| Formula | Space group | Case | Functional | Remark | Result | expt. |
|---|---|---|---|---|---|---|
| Ge6SiC | P3m1 | - | PBEsol | - | atomic volume 19.6 Å3/atom | - |
| CsPbI3 | Cmcm | +1.6% biaxial strain in the (001) plane, other dimensions held | r2SCAN | - | median ħω of optical transitions 5.039 eV; strain energy 1.969 meV atom⁻¹; mean in-plane stress (negative in compression) 0.430 GPa | - |
| Fe2Sb3 | R-3c | +1.5% biaxial strain in the (0001) plane | PBEsol | - | atomic volume 19.0 Å3/atom | - |
| CaHgGe | Pnma, orthorhombic | - | PET-MAD-S 1.6 (machine-learned potential) | - | atomic volume 23.3 Å3/atom | - |
| Au5Li4 | I4/mmm, tetragonal | - | LDA | doubtful | electronic DOS in a window of about ±0.2 eV centered on the Fermi energy 0.342 states/eV per atom | - |
| Au3GaTe4 | I-42m, tetragonal | - | HSE06 | - | calculated band-gap energy 0.00 eV | - |
| Hg2GeSiAs4 | Aem2 | - | r2SCAN | doubtful: it includes the strain energy of another functional's geometry | ΔEf 0.02 eV per atom | - |
| InS | Pnnm, orthorhombic | - | r2SCAN | - | length of lattice vector a 4.703 Å; unit cell dimension b 10.67 Å; cell parameter along the c axis 3.962 Å; mass density 4.908 g/cm^3; mean nearest-neighbour (NN) spacing 2.525 Å; shortest In–X distance (X in the first shell) 2.525 Å | a = 4.443, b = 10.642, c = 3.94 Å (diffraction, on the paper's own axes), density 5.2 g/cm³ (orthorhombic, 298 K) |